Computed values

Calculations on ZnO in R3m (-3% biaxial strain in the (10-10) plane, other dimensions held) with HSE06 yield a calculated band gap of 2.5 eV. When unstrained ZnO (P63mc) is measured, the band gap is 3.2 eV (bulk).
With r2SCAN, we obtain for NiPd2CoSi4 in Pm, No. 6 (-2% equibiaxial strain in (001)) a density of states within about 0.4 eV of the Fermi level of 0.264 states/eV per atom, an energy relative to the unstrained cell of 11.72 meV/atom and a mean in-plane stress, positive in tension of -7.177 GPa.
With PBEsol, we obtain for CdHgTe2 in P4/mmm a density of states within about 0.2 eV of the Fermi level of 0.470 states/eV per atom, a mean Fermi velocity of 6.899 10⁵ m/s, a shear modulus (Hill average) of 23.34 GPa, a Young's modulus (Hill average) of 61.73 GPa, an elastic constant C11 of 87.57 GPa and an elastic constant C12 of 51.77 GPa.
With PBEsol, we obtain for InMg6Ba2 in P-3m1, No. 164 a formation energy of -0.1 eV/atom.
Calculations on ordered Cd0.25Hg0.25Zn0.5Te in Pm, No. 6 with Stillinger-Weber (force field) yield a volume of 31 Å³/atom.
With PBEsol, we obtain for PdTiSi in P-62m, No. 189 a lowest optical phonon at the zone centre (negative if imaginary) of 106.0 cm⁻¹.
Calculations on SnSc2Se4 in R-3m with r2SCAN+rVV10 yield a volume of 25 Å³/atom.
With r2SCAN, we obtain for SnPbPt2 in Fdd2, No. 43 a bulk modulus of 124 GPa.
Calculations on Ni3Pd2PtCo4 in P4mm, No. 99 (at 5 GPa) with PBEsol yield a volume of 12 Å³/atom.
With EAM (force field), we obtain for Ni5Pd4CoFe in Cm, No. 8 (+3% equibiaxial strain in (001)) a volume of 13 Å³/atom.
Calculations on AlGaTe3 in Cmc21, No. 36 with r2SCAN+D3(BJ) yield a calculated smallest direct gap of 1.100 eV.
Calculations on scheelite-type NaO4I in I41/a (+0.5% biaxial strain in the (001) plane) with PBEsol (remark: without LO-TO splitting) yield a highest zone-center phonon frequency of 811 cm-1. In experiments on unstrained NaO4I (I41/a), the highest zone-centre phonon is 847.3 cm⁻¹ (powder, 293 K, Raman).
With HSE06, we obtain for Al2In2B3N7 in Imm2, No. 44 a calculated smallest direct gap of 2.861 eV.
Calculations on ordered Mg0.5Cd0.5Zn2Rh4Ge in I4/mmm, No. 139 with SevenNet-l3i5 (machine-learned potential) yield a shear modulus (Hill average) of 39.36 GPa, a Young's modulus (Hill average) of 109.9 GPa, an elastic constant C11 of 216.9 GPa, an elastic constant C12 of 158.5 GPa, an elastic constant C13 of 167.5 GPa and an elastic constant C33 of 178.2 GPa.
Calculations on LuVPO in Pmma with HSEsol yield a net magnetic moment of 0.0 μB/atom.
With BLYP, we obtain for Ca2Cd3Cu2 in C2/m (+1.6% biaxial strain in the (001) plane) a density of states within about 0.2 eV of the Fermi level of 0.475 states/eV per atom.